Task: estimate the HSE12s result for Sn₃In₅Au₄ [I-42m, No. 121].
Answer: theoretical VBM–CBM gap 0.00 eV

Q: What does HSE06 hybrid DFT give for SnNi₂Hf₂(100) surface [P4₂/mnm, No. 136] (thickness t = 14.0 Å)?
A: The theoretical VBM–CBM gap is 0.00 eV.

Q: What does HSE06 hybrid DFT give for Ga₂ZrHf(001) surface [I-4m2, No. 119] (thickness t = 10.1 Å)?
A: The theoretical VBM–CBM gap is 0.00 eV.

Q: What does HSE06 hybrid DFT give for Pb₂BaF₅I(100) surface [P4/nmm, No. 129] (thickness t = 9.0 Å)?
A: The theoretical VBM–CBM gap is 3.84 eV.

Q: What does SOGGA give for CuIr₂O₆(100) surface [P4₂/mnm, No. 136] (thickness t = 8.9 Å)?
A: The theoretical VBM–CBM gap is 0.00 eV.

Q: What does r2SCAN meta-GGA give for Fe₂Yb [P6₃/mmc, No. 194] (remark: 4f levels left out)?
A: The theoretical VBM–CBM gap is 0.00 eV.

Task: estimate the DFT (PBEsol) result for Ir₂LaB₂C [I4/mmm, No. 139].
Answer: theoretical VBM–CBM gap 0.00 eV

Q: What does HSE06 hybrid DFT give for the (110) surface of Y5Ir4In [P4/mmm] (4.7 Å film)?
A: The theoretical VBM–CBM gap is 0.00 eV.

Task: estimate the HSE06 hybrid DFT result for a (110) film of ScAuAgGa (about 9 Å thick).
Answer: theoretical VBM–CBM gap 0.00 eV

Task: estimate the HSE12s result for silver permanganate (AgMnO₄) [P2₁/c, No. 14].
Answer: theoretical VBM–CBM gap 1.47 eV

Task: estimate the GW (G₀W₀@r2SCAN) result for the (100) surface plane of cadmium sulfide (CdS) [P4₂/mnm, No. 136] (thickness t = 10.6 Å).
Answer: theoretical VBM–CBM gap 3.14 eV
Experiment gives bulk CdS (greenockite, P63mc) a band gap of 2.4 eV.

Q: What does HSE06 hybrid DFT give for AuNaSe₂(010) surface [P2₁/c, No. 14] (thickness t = 16.7 Å)?
A: The theoretical VBM–CBM gap is 0.89 eV.

Q: What does r2SCAN meta-GGA give for WMoV₄Ti₂Si₄ [Cm, No. 8]?
A: The theoretical VBM–CBM gap is 0.00 eV.

Task: estimate the optB86b-vdW result for Be₂SrN₂(100) surface [I4/mcm, No. 140] (thickness t = 11.2 Å).
Answer: theoretical VBM–CBM gap 1.77 eV

Task: estimate the HSE06 hybrid DFT result for VAl₂O₅(001) surface [Cmcm, No. 63] (thickness t = 14.3 Å) (remark: doubtful).
Answer: theoretical VBM–CBM gap 1.76 eV

Task: estimate the HSEsol result for Mg₃S₂Te [Cm, No. 8].
Answer: theoretical VBM–CBM gap 2.89 eV

Q: What does DFT (PBEsol) give for the (0001) surface plane of platinum (Pt) [P6₃/mmc, No. 194] (thickness t = 11.5 Å)?
A: The theoretical VBM–CBM gap is 0.00 eV.
Measurements on bulk Pt (Fm-3m) find a band gap of 0 eV (a metal, no gap).

Task: estimate the HSEsol result for CuK₄RbSb₂ [R-3m, No. 166].
Answer: theoretical VBM–CBM gap 1.35 eV

Q: What does HSE06 hybrid DFT give for La₅BaSb₆(010) surface [C2/m, No. 12] (thickness t = 6.9 Å)?
A: The theoretical VBM–CBM gap is 0.00 eV.

Task: estimate the DFT (PBEsol) result for GaNi₂Zr₂Sb(110) surface [I-42d, No. 122] (thickness t = 4.2 Å) (remark: doubtful: the gap is so narrow that the bands may be crossed or inverted).
Answer: theoretical VBM–CBM gap 0.02 eV

Task: estimate the r2SCAN meta-GGA result for AlZr₂N [R-3m, No. 166].
Answer: theoretical VBM–CBM gap 0.00 eV

Q: What does r2SCAN meta-GGA give for the (11-20) surface of Pb3Sn2STe4 [R3m] (8.9 Å film)?
A: The theoretical VBM–CBM gap is 1.14 eV.

Q: What does DFT (PBEsol) give for Pd3PtO2Cl4 [C2/m]?
A: The theoretical VBM–CBM gap is 0.65 eV.

Q: What does r2SCAN meta-GGA give for AlInScY(110) surface [F-43m, No. 216] (thickness t = 7.5 Å)?
A: The theoretical VBM–CBM gap is 0.00 eV.

Q: What does HSE03 give for Zn₂Ba₃P₄(010) surface [C2/m, No. 12] (thickness t = 6.5 Å) (remark: doubtful: the gap is so narrow that the bands may be crossed or inverted)?
A: The theoretical VBM–CBM gap is 0.08 eV.

Task: estimate the vdW-DF result for the (100) surface of Ba3Sr [C2/m] (6.1 Å film).
Answer: theoretical VBM–CBM gap 0.00 eV

Task: estimate the r2SCAN+D3(BJ) result for tungsten dinitride (WN₂) [P6₄22, No. 181].
Answer: theoretical VBM–CBM gap 1.16 eV

Q: What does DFT (PBEsol) give for CdAg₂GeTe₄ [Fmm2, No. 42]?
A: The theoretical VBM–CBM gap is 0.00 eV.

Q: What does HSE03 give for the (0001) surface of Ag8Cu [P-31m] (13.9 Å film)?
A: The theoretical VBM–CBM gap is 0.00 eV.

Task: estimate the mBJ result for Na4Y2ScInSe8 [C2/m].
Answer: theoretical VBM–CBM gap 1.55 eV

Task: estimate the HISS result for the (110) surface of CaSn2S5 [P-1] (7.7 Å film).
Answer: theoretical VBM–CBM gap 1.99 eV

Q: What does r2SCAN meta-GGA give for NiMnSrGe₂ [I-4m2, No. 119]?
A: The theoretical VBM–CBM gap is 0.00 eV.